Computed values

Q: What does PET-OMat-S (machine-learned potential) give for MnNi₂Sb (#123) (P4/mmm atomic arrangement with 67% mixed pairs)?
A: The ΔE vs. Fm3̄m order is 32.41 meV per atom.

Q: What does DFT-PBEsol give for silicon(IV) selenide (#5)?
A: The calculated density is 3.353 g/cc, the mean nearest-neighbour distance is 2.293 angstrom, the lattice parameter a is 8.706 angstrom, the length of lattice vector b is 10.08 angstrom, the cell parameter along the c axis is 8.538 angstrom and the β angle of the conventional unit cell is 100.3 °.
Experimentally, SiSe2 (Ibam) has a density of 3.65 g/cm³.

Q: What does hybrid DFT (HSE06) give for a sheet of InS (+0.8% biaxial strain in its plane)?
A: The computed minimum direct band gap is 2.865 eV.

Q: What does PET-OMAD-S (machine-learned potential) give for Hf3TiC4 (Pmmm) (+2% biaxial strain in the (001) plane)?
A: The average volume per atom is 12 A^3/atom.

Q: What does PET-OMAD-S (machine-learned potential) give for Na2LiF3 (P-3m1) (+2% biaxial strain in the (0001) plane)?
A: The energy difference ΔE with respect to the unstrained lattice is 2.850 meV per atom and the average in-plane stress (tensile positive) is 2.037 GPa.

Q: What does EAM (force field) give for Fe₄CoPtNi₂ (#123) (remark: doubtful: it relaxed to a cell whose proportions differ from the given one's by over 8%; without LO-TO splitting)?
A: The highest Γ-point phonon frequency is 315 cm-1.

Q: What does rigid-ion Morse (force field) give for zinc zirconate (#161)?
A: The average volume per atom is 12 A^3/atom.

Task: estimate the MACE-MPA-0 (machine-learned potential) result for SiNbN2 (P3m1).
Answer: formation energy per atom -0.8 eV atom⁻¹

Task: estimate the DFT-PBE result for RhCo (P-3m1) (-0.5% uniaxial strain along [11-20]).
Answer: DOS within ~0.4 eV of E_F 1.239 states/eV per atom, maximum local spin moment 1.815 μB, energy difference ΔE with respect to the unstrained lattice 0.333 meV per atom and uniaxial stress σ (positive in tension) -1.614 GPa

Task: estimate the DFT (LDA) result for HfVN₂ (#123) (-2.4% [100] uniaxial strain) (remark: not the ground state).
Answer: DOS within ~0.2 eV of E_F 0.781 states/eV per atom, Fermi velocity averaged over the Fermi surface 4.198 10⁵ m/s, DOS spin polarization near E_F 5.31 % and maximum local spin moment 0.118 μB

Task: estimate the DFT-PBE result for HfTiRu₂O₈ (#10).
Answer: average volume per atom 11 A^3/atom

Task: estimate the DFT-PBE result for Ni2H (R-3m) (+1% uniaxial strain along [0001]).
Answer: lattice parameter a 2.554 angstrom, cell parameter along the c axis 12.69 angstrom, calculated density 8.226 g/cc, mean nearest-neighbour distance 1.835 angstrom, shortest H–neighbor distance in the first coordination shell 1.835 angstrom and longest H–X distance (X = first-shell neighbor) 1.835 angstrom

Q: What does DFT-PBE give for Si₂GeO₆ (#5) (under biaxial strain of +3% in the (001) plane)?
A: The electron band mass is 0.55 m0.

Q: What does Tersoff (force field) give for SiGe (#51) (under biaxial strain of +1.2% in the (100) plane) (remark: without LO-TO splitting)?
A: The highest Γ-point phonon frequency is 503 cm-1.
When Si0.5Ge0.5 (diamond-type random alloy, Fd-3m) is measured, the highest zone-centre phonon is 490 cm⁻¹ (film, 300 K, Raman scattering).

Task: estimate the PET-MAD-S 1.6+D3(BJ) (machine-learned potential) result for β-gallium monoselenide (#194) ((0001) in-plane biaxial strain of -2.25%, no out-of-plane cell relaxation).
Answer: energy difference ΔE with respect to the unstrained lattice 10.37 meV per atom and average in-plane stress (tensile positive) -3.203 GPa

Task: estimate the DFT-PBEsol result for delafossite copper indium oxide (#166) (under biaxial strain of -3% in the (0001) plane).
Answer: wavenumber of the lowest-lying optical phonon at the Brillouin zone centre (negative if imaginary) 123.0 cm-1